First-principles data

CsLiClBr [R3m], at 0.5 GPa | PET-OMat-S+D3(BJ) (machine-learned potential) | volume 28 Å³ per atom
MgSnZnO3 [P3m1] | PBE | volume 15 Å³ per atom
ordered Ta₀.₂₅Nb₀.₇₅O₂ [Pmmm] | PBEsol | volume 12 Å³ per atom
Pt₄Pd₂GeSi₂ [Immm], under uniaxial strain of -1.5% in the [010] direction | PBE | volume 16 Å³ per atom
TiNiGeSi [Pm], under uniaxial strain of +2% in the [100] direction | PET-OMat-S (machine-learned potential) | volume 14 Å³ per atom
α-aluminum oxide [R3̄c] | rigid-ion Morse (force field) | volume 8 Å³ per atom [measured: volume = 8.50 Å³/atom (diffraction)]
ordered CdSe₀.₅S₀.₅ [Ima2] | Stillinger-Weber (force field) | volume 26 Å³ per atom
InGaAlP₃ [P3m1] | PBE+D3 | volume 22 Å³ per atom
Ru₄PtCu₄Al₃ [Cm] | PBE | volume 14 Å³ per atom
MgZnO2 [P3m1], +3.6% uniaxial strain along [0001] | PBE | volume 12 Å³ per atom
Li2TaNbO6 [R3], +1% uniaxial strain along [0001] | PET-OMAD-S (machine-learned potential) | volume 11 Å³ per atom
In₂GaAlO₆ [R3], biaxially strained by -0.75% in the (112̄0) plane | PBEsol | volume 11 Å³ per atom
LuAP [R3̄c] | r2SCAN | volume 10 Å³ per atom
ordered Sn₀.₃Ge₀.₃Si₀.₄ [Imm2], biaxially strained by +1.2% in the (100) plane | PET-OMAD-S (machine-learned potential) | volume 25 Å³ per atom
Nb₄Cr₄CN₃ [Amm2] | SevenNet-0 (machine-learned potential) | volume 11 Å³ per atom
HfTiGe2 [Cmmm] | LDA | volume 16 Å³ per atom
ordered GaP₀.₆As₀.₄ [I4̄m2] | LDA | volume 21 Å³ per atom
Mg3Hf2O7 [Cmc21] | SevenNet-0 (machine-learned potential) | volume 12 Å³ per atom
CoPt₂Si₆ [Immm], P = 2.5 GPa | r2SCAN | volume 14 Å³ per atom
MgHfTa₂O₈ [P2] | PBEsol | volume 12 Å³ per atom
LiSbZr₂Se₆ [Pmm2], P = 2 GPa | PBEsol | volume 27 Å³ per atom
Nb2O5 [Pbam], -0.5% uniaxial strain along [010] | CHGNet 0.3.0 (machine-learned potential) (remark: doubtful: it relaxed to a cell whose proportions differ from the given one's by over 8%) | volume 18 Å³ per atom [measured: unstrained Nb2O5 (C2/c): volume = 11.91 Å³/atom (diffraction)]
IrCo₃GeSi₃ [R3], P = 6 GPa | PBEsol | volume 11 Å³ per atom
InGaAlAs₃ [P3m1], biaxially strained by -1.5% in the (0001) plane | MACE-MPA-0 (machine-learned potential) | volume 25 Å³ per atom